DFT results

optPBE-vdW gives SnTaTi2 (Cmcm, orthorhombic) an enthalpy of formation of -0.25 eV/atom.
MACE-MPA-0 (machine-learned potential) gives CsRbCdZrO4 (I-4) a modulus of rigidity (Hill average) of 7.91 GPa, a VRH-averaged elastic modulus E of 21.92 GPa, a C11 of 58.10 GPa, a C12 of 23.32 GPa, a C13 of 30.15 GPa and a C33 of 29.51 GPa.
PET-OMat-S (machine-learned potential) gives BiCuSe2 (R3m, rhombohedral) an enthalpy of formation of -0.21 eV/atom. In experiments on BiCuSe2 (phase not stated), the formation enthalpy is -105.9 kJ/mol (298 K, EMF).
PBEsol predicts that Al8Zr3La (P3m1, trigonal) (remark: doubtful) has a basal-plane resistivity due to electron-phonon scattering at 300 K of 48.98 micro-ohm cm, a phonon-limited resistivity along the c axis at 300 K of 51.51 micro-ohm cm, an electron-phonon coupling strength λ of 0.215 and an electron mean free path (EMFP) at 300 K of 6.609 nm.
PBEsol predicts that MgAl2HfO6 (R3) (on the lattice of MgGa2HfO6) has a calculated band-gap energy of 4.76 eV.
WC predicts that Sb (P4/mmm, tetragonal) has a density of electronic states g(E) within roughly 0.4 eV on either side of the Fermi level of 0.480 states/eV per atom.
PET-MAD-S 1.6 (machine-learned potential) predicts that PbSrF6 (P312, trigonal) has a volume per atom of 18.5 A^3/atom. When PbSrF6 (P42/mmc) is measured, the volume is 15.20 Å³/atom (diffraction).
r²SCAN+D3(BJ) gives HgTi2Cl4 (C2/m, monoclinic) a shortest bond length from Ti to its first coordination sphere of 2.431 angstrom and a longest Ti bond length in the first coordination shell of 2.778 angstrom.
PBEsol gives Ga2Se3 (Pbcn, orthorhombic) a theoretical density of 6.054 g/cm^3, an average nearest-neighbor distance of 2.534 angstrom, a unit-cell edge length a of 9.547 angstrom, a lattice parameter b of 6.471 angstrom, a cell parameter along the c axis of 6.684 angstrom and an average Se-site bond length (4 nearest neighbors) of 2.608 angstrom.
HSE06 gives SnTe (P3m1, trigonal) a calculated band-gap energy of 0.00 eV. When SnTe (Fm-3m) is measured, the band gap is 0.2 eV.
SevenNet-l3i5 (machine-learned potential) gives CoNiW2As4 (P-3m1) an enthalpy of formation of -0.08 eV/atom.
N12 gives NaGeP (R3m, rhombohedral) an electron band mass of 0.29 m0.